formula & space group & system & observed & method & result \\
\hline
Cu2Rh7Sr3 & No. 166 & - & - & DFT (PBEsol) & C33 220.2 GPa; C44 52.02 GPa; polycrystalline Poisson's ratio ν (Hill average) 0.336; polycrystalline P-wave velocity 4.757 km/s; isotropic aggregate V_S 2.364 km/s; elastic Debye temperature θ_D 305.1 K \\
Cd2HgSe3 & No. 156 & - & - & r2SCAN meta-GGA & C33 79.87 GPa; C44 12.66 GPa; polycrystalline Poisson's ratio ν (Hill average) 0.369; polycrystalline P-wave velocity 3.361 km/s; isotropic aggregate V_S 1.530 km/s; elastic Debye temperature θ_D 166.8 K \\
Zr3VIn2C2 & P3m1 & - & - & DFT (PBEsol) & C33 241.1 GPa; C44 85.70 GPa; polycrystalline Poisson's ratio ν (Hill average) 0.223; polycrystalline P-wave velocity 5.927 km/s; isotropic aggregate V_S 3.538 km/s; elastic Debye temperature θ_D 456.2 K \\
K2NbVS4 & P-6m2 & - & - & DFT-LDA & C33 186.3 GPa; C44 52.40 GPa; polycrystalline Poisson's ratio ν (Hill average) 0.234; polycrystalline P-wave velocity 6.259 km/s; isotropic aggregate V_S 3.689 km/s; elastic Debye temperature θ_D 463.4 K \\
chalcopyrite AgGaTe2 & - & - & longitudinal speed of sound = 2.99 km/s, Debye temperature = 212 K (chalcopyrite) & DFT-LDA & C33 69.70 GPa; C44 25.94 GPa; polycrystalline Poisson's ratio ν (Hill average) 0.353; polycrystalline P-wave velocity 3.672 km/s; isotropic aggregate V_S 1.751 km/s; elastic Debye temperature θ_D 190.4 K \\
PdRu8 & No. 139 & - & - & DFT (PBEsol) & C33 501.4 GPa; C44 249.3 GPa; polycrystalline Poisson's ratio ν (Hill average) 0.250; polycrystalline P-wave velocity 6.783 km/s; isotropic aggregate V_S 3.917 km/s; elastic Debye temperature θ_D 543.8 K \\
NiS2 & No. 186 & - & - & r2SCAN+D3(BJ) & C33 37.64 GPa; C44 12.02 GPa; polycrystalline Poisson's ratio ν (Hill average) 0.278 \\
Ba4Ga & No. 87 & - & - & HSE06 hybrid DFT & C33 31.54 GPa; C44 8.84 GPa; polycrystalline Poisson's ratio ν (Hill average) 0.251; polycrystalline P-wave velocity 2.281 km/s; isotropic aggregate V_S 1.316 km/s; elastic Debye temperature θ_D 116.6 K \\
Ir3PdSc2Si4 & No. 115 & - & - & DFT (PBEsol) & C33 286.0 GPa; C44 52.67 GPa; polycrystalline Poisson's ratio ν (Hill average) 0.371; polycrystalline P-wave velocity 5.249 km/s; isotropic aggregate V_S 2.378 km/s; elastic Debye temperature θ_D 318.9 K \\
AsCa2Cs2P & No. 99 & - & - & r2SCAN meta-GGA & C33 34.89 GPa; C44 7.18 GPa; polycrystalline Poisson's ratio ν (Hill average) 0.274; polycrystalline P-wave velocity 3.368 km/s; isotropic aggregate V_S 1.879 km/s; elastic Debye temperature θ_D 188.4 K \\
BeSe & No. 164 & - & - & DFT-LDA & C33 33.88 GPa; C44 5.55 GPa; polycrystalline Poisson's ratio ν (Hill average) 0.259 \\
Ba2CaSb2 & No. 164 & in the unit cell of Ba2SrSb2 & - & DFT (PBEsol) & C33 47.73 GPa; C44 14.35 GPa; polycrystalline Poisson's ratio ν (Hill average) 0.353; polycrystalline P-wave velocity 2.818 km/s; isotropic aggregate V_S 1.342 km/s; elastic Debye temperature θ_D 130.2 K \\
AlCdRh4Sc2 & No. 123 & - & - & DFT (PBEsol) & C33 255.0 GPa; C44 87.17 GPa; polycrystalline Poisson's ratio ν (Hill average) 0.303; polycrystalline P-wave velocity 5.595 km/s; isotropic aggregate V_S 2.976 km/s; elastic Debye temperature θ_D 399.2 K \\
Cl6NiSr & No. 148 & - & - & r2SCAN meta-GGA & C33 50.60 GPa; C44 12.90 GPa; polycrystalline Poisson's ratio ν (Hill average) 0.365; polycrystalline P-wave velocity 3.616 km/s; isotropic aggregate V_S 1.666 km/s; elastic Debye temperature θ_D 192.6 K \\
Ca4SbS2Cl & I4/mmm & on the lattice of Ca4AsS2Cl & - & r2SCAN meta-GGA & C33 119.1 GPa; C44 25.48 GPa; polycrystalline Poisson's ratio ν (Hill average) 0.250; polycrystalline P-wave velocity 5.828 km/s; isotropic aggregate V_S 3.364 km/s; elastic Debye temperature θ_D 383.1 K \\
Ta3Pd2PtIn3 & P-62m & - & - & DFT (PBEsol) & C33 198.9 GPa; C44 61.31 GPa; polycrystalline Poisson's ratio ν (Hill average) 0.372; polycrystalline P-wave velocity 4.212 km/s; isotropic aggregate V_S 1.899 km/s; elastic Debye temperature θ_D 246.4 K \\
Ag4AlSc5 & No. 123 & - & - & DFT (PBEsol) & C33 113.6 GPa; C44 56.90 GPa; polycrystalline Poisson's ratio ν (Hill average) 0.328; polycrystalline P-wave velocity 4.813 km/s; isotropic aggregate V_S 2.437 km/s; elastic Debye temperature θ_D 303.4 K \\
PPdRh & No. 129 & in the unit cell of RhPdAs & - & DFT (PBEsol) & C33 239.9 GPa; C44 15.31 GPa; polycrystalline Poisson's ratio ν (Hill average) 0.346 \\
Ag4NpO5 & No. 87 & - & - & r2SCAN meta-GGA & C33 225.0 GPa; C44 28.69 GPa; polycrystalline Poisson's ratio ν (Hill average) 0.373; polycrystalline P-wave velocity 3.728 km/s; isotropic aggregate V_S 1.677 km/s; elastic Debye temperature θ_D 231.1 K \\
GeLaZn & No. 194 & in the unit cell of CaZnGe & - & r2SCAN meta-GGA & C33 121.9 GPa; C44 71.37 GPa; polycrystalline Poisson's ratio ν (Hill average) 0.239; polycrystalline P-wave velocity 5.078 km/s; isotropic aggregate V_S 2.975 km/s; elastic Debye temperature θ_D 352.5 K \\
GeMn4SiV2 & No. 123 & - & - & DFT (PBEsol) & C33 446.0 GPa; C44 113.7 GPa; polycrystalline Poisson's ratio ν (Hill average) 0.294; polycrystalline P-wave velocity 7.320 km/s; isotropic aggregate V_S 3.953 km/s; elastic Debye temperature θ_D 585.0 K \\
BeMg3N2O & No. 123 & - & - & HSE06 hybrid DFT & C33 340.9 GPa; C44 45.33 GPa; polycrystalline Poisson's ratio ν (Hill average) 0.269; polycrystalline P-wave velocity 9.007 km/s; isotropic aggregate V_S 5.066 km/s; elastic Debye temperature θ_D 774.1 K \\
H2PbS2 & No. 164 & - & - & r2SCAN+rVV10 & C33 20.54 GPa; C44 10.32 GPa; polycrystalline Poisson's ratio ν (Hill average) 0.340 \\
W3Pt2Ni & P4/mmm & - & - & r2SCAN meta-GGA & C33 485.9 GPa; C44 187.5 GPa; polycrystalline Poisson's ratio ν (Hill average) 0.290; polycrystalline P-wave velocity 5.169 km/s; isotropic aggregate V_S 2.810 km/s; elastic Debye temperature θ_D 382.5 K \\